Simulation summary

Calculations on anti-ThCr2Si2-type Gd2BiO2 with DFT-HSE06 yield a calculated bandgap energy of 0.0 eV. With HSE12s, we obtain for monoclinic In8SnPb (No. 12) (under biaxial strain of -2.4% in the (010) plane) a calculated bandgap energy of 0.0 eV. Calculations on rhombohedral ordered Mg0.75Zn0.25O (No. 166) (-0.8% uniaxial strain parallel to [1-100]) with DFT-r2SCAN yield a calculated bandgap energy of 4.1 eV. Calculations on cubic Cs2NaAlBr6 (No. 225) with DD-r²SCANH yield a calculated bandgap energy of 5.4 eV. With DFT (LDA), we obtain for hexagonal NaBeBi (No. 194) a calculated bandgap energy of 0.7 eV. With r²SCAN+SOC, we obtain for Ti3Mo3IrCu (R3) a calculated bandgap energy of 0.0 eV. With HSE06+D3(BJ), we obtain for rhombohedral titanium ditelluride (No. 166) a calculated bandgap energy of 0.0 eV. Experimentally, TiTe2 (P-3m1) has a band gap of 0 eV (metallic, no gap). With evGW0@PBEsol, we obtain for cubic copper(I) tetracyanoborate (No. 215) (-3% uniaxial strain parallel to [001]) a calculated bandgap energy of 5.7 eV. Calculations on SnSi7 (Cm) with DFT-HSE06 yield a calculated bandgap energy of 0.8 eV. Calculations on tetragonal CaZrGa (No. 129) with HSE12s+SOC yield a calculated bandgap energy of 0.0 eV. Calculations on tetragonal magnesium sulfate (No. 82) (-1% uniaxial strain parallel to [001]) with B1WC yield a calculated bandgap energy of 7.4 eV. Calculations on Ni3Ag (C2/m) with DFT-HSE06 (remark: doubtful: the cell isn't fully relaxed) yield a calculated bandgap energy of 0.0 eV. With HSE03+SOC, we obtain for monoclinic calcium pyrotantalate (No. 12) a calculated bandgap energy of 6.0 eV. Calculations on Heusler MnPd2In (under 10 GPa) with TPSS yield a calculated bandgap energy of 0.0 eV. Calculations on tetragonal Rb2VF4 (No. 139) (under biaxial strain of -1% in the (001) plane) with LC-ωPBE yield a calculated bandgap energy of 8.9 eV. With DFT-PBEsol, we obtain for InCdGaF6 (P312) (+3.6% biaxial strain in the (0001) plane, other dimensions held) a calculated bandgap energy of 2.7 eV.